Calculated properties

When vanadium(IV) sulfide (P-3m1, #164) is calculated with vdW-DF-cx, the average volume per atom is 17 Å^3/atom.
As measured, AlAs (F-43m) has a volume of 22.67 Å³/atom (diffraction). When wurtzite AlAs (P63mc) is calculated with RPBE+D3, the average volume per atom is 23 Å^3/atom.
When a freestanding sheet of CaH4MgO4 (on the lattice of CaH4CdO4) is calculated with DFT (PBE), the ionization potential (IP) is 4.8 eV.
When BaCaHf2O6 (I-42m, #121) is calculated with DFT (PBE), the reciprocal of the direction-averaged inverse hole effective mass is 1.253 m0.
When Mn2Al2PbSi (P4mm, #99) (spins alternating (100) planes) is calculated with DFT-LDA, the total magnetic moment per atom is 0.0 μB/atom.
In the lab, Si3N4 (P63/m) shows a volume of 10.39 Å³/atom (200 K, diffraction). We ran DFT (PBEsol) on beta-Si3N4 (P63/m) and found that its average volume per atom is 10 Å^3/atom.
When CsCl-type PdMg (Pm-3m) is calculated with DFT-LDA, the D(E) averaged from about 0.2 eV below to about 0.2 eV above EF is 0.422 states/eV per atom and the mean carrier speed at the Fermi energy is 6.413 10⁵ m/s.
We ran DFT (PBE) on MgMnOS (Cm, #8) and found that its average volume per atom is 14 Å^3/atom.
We ran DFT (PBE) on Si2CGe (R3m, #160) (+1% biaxial strain in the (0001) plane, other dimensions held) and found that its D(E) averaged from about 0.2 eV below to about 0.2 eV above EF is 0.196 states/eV per atom and its average in-plane stress (σxx + σyy)/2 (tensile > 0) is 1.820 GPa.
We ran DFT (PBE) on a freestanding sheet of WMoSe4 (+2% biaxial strain in its plane) and found that its ionization potential (IP) is 5.3 eV.
When Pb3Si (P3m1, #156) is calculated with WC (remark: doubtful), the mean carrier speed at the Fermi energy is 5.006 10⁵ m/s.
In the lab, W (Im-3m) shows a volume of 15.85 Å³/atom (diffraction). When wolfram is calculated with DFT (PBE), the average volume per atom is 16 Å^3/atom.
When ReAsF (P-6m2) (at 1.5 GPa) is calculated with PBE+D3(BJ), the volumetric change is -1.854 %.
We ran DFT (PBEsol) on Cd4SSe3 (Pm) and found that its density ρ is 5.454 g/cm^3, its average distance from each atom to its closest neighbor is 2.582 angstrom, its unit-cell edge length a is 6.955 angstrom, its b lattice parameter is 4.261 angstrom, its cell parameter along the c axis is 7.385 angstrom and its lattice parameter β (conventional cell) is 90.03 °.
When MgSiN2 (Pna21) is measured, the smallest direct gap is 6.35 eV (film, optical transmittance). We ran SCAN on chalcopyrite magnesium silicon nitride and found that its theoretical minimum vertical band gap is 4.237 eV.
We ran r2SCAN meta-GGA on CdZn3S4 (P3m1, #156) (-2.4% uniaxial strain along [1-100]) and found that its average volume per atom is 21 Å^3/atom.
As measured, RbF (Fm-3m) has a volume of 22.43 Å³/atom (diffraction). We ran SCAN on rubidium fluoride (F-43m, #216) and found that its average volume per atom is 30 Å^3/atom.
We ran rev-vdW-DF2 on GeSi5N8 (R-3m) (at 3 GPa) and found that its theoretical band gap Eg is 2.4 eV.
We ran CHGNet 0.3.0 (machine-learned potential) on indium manganite (R3m, #160) (remark: not the ground state) and found that its elastic stiffness coefficient c44 is 53.25 GPa, its Poisson's ratio (Voigt–Reuss–Hill average) is 0.353, its isotropic aggregate VP is 5.762 km/s, its isotropic aggregate VS is 2.749 km/s and its θD from elastic constants is 399.5 K.
When Mg6WSeO12 (R-3, #148) is calculated with PET-OMAD-S (machine-learned potential), the G_Hill is 75.23 GPa, the Hill Young's modulus EH is 191.4 GPa, the elastic stiffness coefficient c11 is 246.4 GPa, the elastic stiffness coefficient c12 is 86.14 GPa, the elastic stiffness coefficient c13 is 91.92 GPa and the elastic stiffness coefficient c33 is 226.5 GPa.
When Ga4AlPAs4 (R3m, #160) is calculated with DFT (PBE), the average volume per atom is 23 Å^3/atom.
Experiment gives Zn3P2 (P42/nmc) at ambient pressure a volume of 18.59 Å³/atom (diffraction). When trizinc diphosphide (Ia-3, #206) (at 20 GPa) is calculated with PET-OMAD-S (machine-learned potential), the average volume per atom is 15 Å^3/atom.
We ran DFT (PBE) on W7Mo (C2/m, #12) (-0.8% uniaxial strain along [010]) and found that its distance from tungsten to the furthest atom in its first coordination sphere is 2.763 angstrom and its average Poisson strain is 0.241 %.
We ran HSE03 on HfGeO4 (Pnc2) and found that its theoretical band gap Eg is 4.5 eV.
We ran DFT (PBEsol) on Fe4Co3Pt (P4/mmm, #123) and found that its total magnetic moment per atom is 2.1 μB/atom.
When Pd4GeTi (P-6m2, #187) (at 9 GPa) is calculated with DFT (PBEsol), the D(E) averaged from about 0.2 eV below to about 0.2 eV above EF is 0.699 states/eV per atom.
When IrCuAl2 (P4/mmm, #123) (on the lattice of CoCuAl2) is calculated with DFT (PBEsol), the D(E) averaged from about 0.2 eV below to about 0.2 eV above EF is 0.235 states/eV per atom and the mean carrier speed at the Fermi energy is 7.779 10⁵ m/s.
We ran vdW-DF2 on MnBi2Se4 (R-3m, #166) and found that its formation energy from the elements is -0.5 eV/atom.
We ran PBE+D3(BJ) on Ti3V2S2Se8 (P3m1, #156) (on the lattice of Zr3V2S2Se8) and found that its D(E) averaged from about 0.4 eV below to about 0.4 eV above EF is 0.513 states/eV per atom, its spin polarisation of the electronic states near the Fermi level is 47.75 % and its largest on-site spin moment is 1.216 μ_B.
In the lab, Sn (I41/amd) shows a volume of 27.05 Å³/atom (diffraction). We ran DFT (PBE) on BC8 elemental tin and found that its average volume per atom is 34 Å^3/atom.
We ran DFT-LDA on Sc3InN4 (Pm-3m, #221) and found that its unit-cell edge length a is 4.479 angstrom, its density ρ is 5.649 g/cm^3, its average distance from each atom to its closest neighbor is 2.240 angstrom, its shortest N nearest-neighbour distance is 2.240 angstrom and its distance from nitrogen to the furthest atom in its first coordination sphere is 2.240 angstrom.
We ran SCAN on IrAgGa6 (P-6m2) (at 6 GPa) and found that its D(E) averaged from about 0.2 eV below to about 0.2 eV above EF is 0.341 states/eV per atom.